Br2LaS2Sb (space group P21/c, No. 14); LAK; lattice constant a: 8.899 Å; lattice constant b: 9.419 Å; lattice constant c: 18.045 Å; cell angle β: 103.95 degrees
O4Os (space group C2/c, No. 15); BLYP (remark: it relaxed far from the starting structure); lattice constant a: 12.858 Å; lattice constant b: 8.333 Å; lattice constant c: 15.925 Å; cell angle β: 122.05 degrees
stephanite (Ag5S4Sb); AM05; lattice constant a: 7.661 Å; lattice constant b: 12.184 Å; lattice constant c: 8.766 Å; vs measured: a = 7.873, b = 12.467, c = 8.583 Å (diffraction, on the paper's own axes)
LiIn (space group Fd-3m); BLYP; lattice constant a: 7.042 Å; vs measured: a = 6.8 Å (B32)
FeSi-type OsSi (space group P213, No. 198); r²SCAN+D3; lattice constant a: 4.735 Å; vs measured: a = 4.729 Å (cubic FeSi type, 300 K)
BaMn2P2 (space group I4/mmm, No. 139); RPBE; lattice constant a: 4.021 Å; lattice constant c: 13.063 Å; vs measured: a = 4.037, c = 13.061 Å
orthorhombic PdSe2 (space group Pbca); optB88-vdW; lattice constant a: 5.876 Å; lattice constant b: 5.991 Å; lattice constant c: 7.573 Å; vs measured: a = 5.741, b = 5.866, c = 7.691 Å (powder, on the paper's own axes)
full-Heusler Ru2SiTi; revTPSS; lattice constant a: 5.944 Å; vs measured: a = 5.96 Å (L2_1, powder, XRD Rietveld refinement)
Br3Cr (space group R-3, No. 148); r²SCAN+D3 (remark: D3 may have made this false); lattice constant a: 6.331 Å; lattice constant c: 18.368 Å; vs measured: a = 6.302, c = 18.332 Å (rhombohedral BiI3 type, 300 K, hexagonal setting, powder diffraction)
NbRh3 (space group Pm-3m); OFR2; lattice constant a: 3.854 Å; vs measured: a = 3.857 Å (diffraction)
hexagonal InSc3; MS2; lattice constant a: 6.380 Å; lattice constant c: 5.211 Å; vs measured: a = 6.42, c = 5.18 Å (X-ray diffraction)
Au; optB86b-vdW; lattice constant a: 4.121 Å; vs measured: a = 4.078 Å (fcc)
Cu2Rb2S4Ti (space group P42/mcm, No. 132); DFT (r2SCAN); lattice constant a: 5.593 Å; lattice constant c: 13.296 Å; vs measured: a = 5.605, c = 13.154 Å (153 K, diffraction)
antifluorite Li2Se; r²SCAN0; lattice constant a: 5.969 Å; vs measured: a = 6.002 Å (antifluorite)
MnGeP2 (space group I-42d); RPBE; lattice constant a: 5.616 Å; lattice constant c: 10.723 Å
skutterudite As3Co; MS2; lattice constant a: 8.149 Å; vs measured: a = 8.195 Å (diffraction)